First-principles data

We ran LAK on RhFeLa2Ge4 (Amm2) (+1.5% biaxial strain in the (010) plane) and found that its theoretical band gap is 0.00 eV. We ran r²SCAN on Pt5Pd4Fe4 (I4/m) and found that its theoretical band gap is 0.00 eV. When Cd2STe (P4/mmm) is calculated with HSE06, the theoretical band gap is 0.00 eV. When Ga2In2SSe5 (Cm) is calculated with rev-vdW-DF2, the theoretical band gap is 0.28 eV. When CrTi6Sb2 (Amm2) (at 9 GPa) is calculated with r2SCAN-L, the theoretical band gap is 0.00 eV. When HgSiSe (P3m1) is calculated with GGA-PBEsol, the theoretical band gap is 0.00 eV. We ran HSE06 on IrSi (Pmmn) (on the lattice of NiSi) and found that its theoretical band gap is 0.00 eV. When NiCo7 (I4/mmm) (on the lattice of Co7Ir) is calculated with GGA-PBEsol (remark: doubtful: it relaxed to a cell whose proportions differ from the given one's by over 8%), the theoretical band gap is 0.00 eV. We ran r²SCAN on Zn2HgPb2Te5 (R3m) and found that its theoretical band gap is 0.51 eV. We ran HSE06 on Zr3Hf3GeSi2 (P-62m) (+1.5% biaxial strain in the (11-20) plane, other dimensions held) and found that its theoretical band gap is 0.00 eV. We ran HSE06@PBE on SnSi5C6 (R3) (-1% uniaxial strain along [0001]) and found that its theoretical band gap is 3.35 eV. When PtIr3Ba2 (C2/c) is calculated with r²SCAN, the theoretical band gap is 0.00 eV. When VSe (P63/mmc) (-2% biaxial strain in the (0001) plane) is calculated with HSE06 (remark: not the ground state; doubtful), the theoretical band gap is 1.37 eV. In the lab, Sc2O3 (Ia-3) shows a band gap of 6.0 eV (approximate). When Sc2O3 (R-3c) is calculated with HSEsol, the theoretical band gap is 5.99 eV. Measurements on Ru2TiSi (Fm-3m) find a band gap of 0.24 eV (polycrystal). When Ru2TiSi (Fm-3m) is calculated with LDA, the theoretical band gap is 0.00 eV. When Co3Mn (R-3m) is calculated with optB88-vdW, the theoretical band gap is 0.00 eV.